Simulation summary

formula	space group	system	method	remark	result	lab value
Ti-Mo-Al compound Ti₂MoAl	Fm3̄m, cubic	(110)-oriented surface, 8.9 Å film	PBE	-	work function 4.4 eV	-
TiSnGe4Si2O16	Pmm2	-	LDA	-	hole mass (harmonic mean over directions) 1.364 m_e	-
LiCuPb	P63/mmc	(11-20) surface, 4.7 Å film	PBE	-	mean distance to the nearest neighbour 2.707 Å; distance between the film's outermost nuclei 2.725 Å; shortest distance between two atoms 2.657 Å	-
YScIn₂N₄ (yttrium scandium indium nitride)	R3̄m, rhombohedral	C substituting for N (next to 3 In and 3 Sc), 1 in 16	r2SCAN	-	net spin moment of the cell 1 μB; largest spin moment on one atom 0.270 μB	-
Li2O	Fm-3m	-	PBE	-	lattice constant a 4.627 Å; density 2.004 g/cm³; mean distance to the nearest neighbour 2.003 Å; shortest distance between two atoms 2.003 Å	a = 4.613 Å (fluorite), density = 2.013 g/cm³ (CaF2 type)
zinc blende gallium arsenide	-	-	PET-OMAD-S (machine-learned potential)	-	longitudinal speed of sound in a polycrystal 4.634 km/s; transverse speed of sound in a polycrystal 2.663 km/s; elastic Debye temperature 311.0 K	longitudinal speed of sound = 5.24 km/s, transverse speed of sound = 3.35 km/s (300 K), Debye temperature = 344 K (cubic)
hexagonal cadmium telluride(101̄0) surface	-	12.1 Å film	PBEsol	-	electron affinity 4.2 eV	CdTe (F-43m): electron affinity = 4.28 eV
GaS (gallium(II) sulfide)	R3m, rhombohedral	nanosheet, 3 layers	LDA	-	electron affinity 4.2 eV	-
HfSnTe₂S₂	P2/m, monoclinic	-	LDA	doubtful: it includes the strain energy of another functional's geometry	energy of mixing from HfSnS4 and HfSnTe4 in the P2/m structure -19.08 meV/atom	-
CdZn₅Se₅Te	Cm, monoclinic	neutral Zn-site vacancy (site 3 of 5), 36-atom cell, from the pure elements	PBEsol	-	defect formation energy 3.0 eV	-
ordered Mg₀.₂₅Zn₀.₇₅O	P3m1, trigonal	N substituting for O (site 1 of 4), 1 in 16	LDA	doubtful: it includes the strain energy of another functional's geometry	substitution energy 4.6 eV	-
sanmartinite (zinc tungstate)	-	neutral W-site vacancy, 24-atom cell	PBEsol+U	-	net spin moment of the cell 6 μB; largest spin moment on one atom 1.044 μB	-
CsKNaAlH₆	F4̄3m, cubic	-	PET-OMat-S (machine-learned potential)	-	volume 15 Å³/atom	-
NdAu₂Si₂ (neodymium gold silicide)	I4/mmm, tetragonal	-	PBEsol	not the ground state	net moment 0.7 μB/atom	-
Pd-Zn compound PdZn	R3̄m, rhombohedral	neutral Zn-site vacancy, 32-atom cell, Pd-rich	LDA	doubtful	defect formation energy 0.7 eV	-
In2GaAl3SbAs5	Cm	-	r2SCAN	-	density 4.735 g/cm³; mean distance to the nearest neighbour 2.501 Å; lattice constant a 13.82 Å; lattice constant b 4.170 Å; lattice constant c 11.80 Å; β of the conventional cell 115.4 °	-
NiTiO2Br2	Pmm2	sheet, 1 layer	rev-vdW-DF2	-	net moment 0.3 μB/atom	-
BaCo₂AsPO₈	R3, rhombohedral	-	MACE-MPA-0 (machine-learned potential)	-	shear modulus (Hill average) 37.34 GPa; Young's modulus (Hill average) 94.54 GPa; highest zone-centre vibration of the computed cell 1059 cm⁻¹; energy of mixing from BaCo2As2O8 and BaCo2P2O8 in the R-3 structure 1.270 meV/atom; Poisson's ratio (Hill average) 0.266; longitudinal speed of sound in a polycrystal 5.010 km/s	-
ordered Hf₀.₅Ti₀.₅Si(010) surface	P2₁/m, monoclinic	3.7 Å film	PBEsol	-	work function 4.2 eV	-
rh-indium oxide(101̄1) surface	-	6.9 Å film	PBE	-	electron affinity 6.2 eV	In2O3 (Ia-3): electron affinity = 4.5 eV
CuGaS₂ (copper gallium sulfide)	P3m1, trigonal	neutral S-site vacancy (next to 3 Cu and 1 Ga), under -4.5% of biaxial strain in the (0001) plane, 36-atom cell, from the pure elements	PET-OMat-S (machine-learned potential)	-	defect formation energy 0.4 eV	-
Li₃Ga₂AlO₆ (lithium gallium aluminum oxide)	C2/m, monoclinic	-	LDA	without LO-TO splitting	top optical phonon 678 cm-1	-
TaMoS₄ (tantalum molybdenum sulfide)	Pm, monoclinic	nanosheet, 1 layer	PBE+D3(BJ)	-	cleavage energy 0.6 J/m2	-
TaGeSi(0001) surface	P3₂12, trigonal	13.4 Å film	r2SCAN	-	work function 4.4 eV	-